First-principles data

According to rigid-ion Morse (force field), GeO8Sn3 (space group P2/m, #10) has a mean atomic volume of 11.3 Å³ per atom.
As measured, HfN (Fm-3m) has a volume of 11.53 Å³/atom (diffraction). At the rev-vdW-DF2 level, rocksalt HfN (space group Fm-3m, #225) shows a mean atomic volume of 11.6 Å³ per atom.
Measurements on HfSiO4 (I41/amd) find a volume of 10.73 Å³/atom (diffraction). According to DFT-LDA, HfSiO4 (space group F-43m) has a mean atomic volume of 22.6 Å³ per atom.
As measured, O2Sn (P42/mnm) has a volume of 11.92 Å³/atom (diffraction). At the DFT (PBEsol) level, O2Sn (space group P3_221, #154) shows a mean atomic volume of 16.7 Å³ per atom.
According to SevenNet-l3i5 (machine-learned potential), Ga2AlN3 (space group R3) has a mean atomic volume of 11.4 Å³ per atom.
Experimentally, unstrained F3In (R-3c) has a volume of 15.19 Å³/atom (diffraction). According to DFT-LDA, F3In (space group Pm-3m, #221) ((001)-plane biaxial strain: -2.4%) has a mean atomic volume of 16.6 Å³ per atom.
At the DFT (PBEsol) level, Bi2Ni3Sn2 (space group Cm, #8) (+1% uniaxial strain parallel to [100]) shows a mean atomic volume of 19.0 Å³ per atom.
At the DFT (PBE) level, Ge3N8Si3 (space group P-6, #174) ((0001)-plane biaxial strain: +2%) shows a mean atomic volume of 12.0 Å³ per atom.
According to MACE-MPA-0 (machine-learned potential), CaMg4Zr (space group P-6m2, #187) has a mean atomic volume of 25.3 Å³ per atom.
At the DFT (PBEsol) level, AgLiS2 (space group Pnnm, #58) (-0.75% uniaxial strain parallel to [001]) shows a mean atomic volume of 17.9 Å³ per atom.
According to PET-OMat-S (machine-learned potential), Al4AsNP2 (space group Amm2, #38) (at a pressure of 8 GPa) has a mean atomic volume of 17.0 Å³ per atom.
At the DFT (PBE) level, AgCuSn (space group I4/mmm) (-2.4% uniaxial strain along [110]) shows a mean atomic volume of 18.9 Å³ per atom.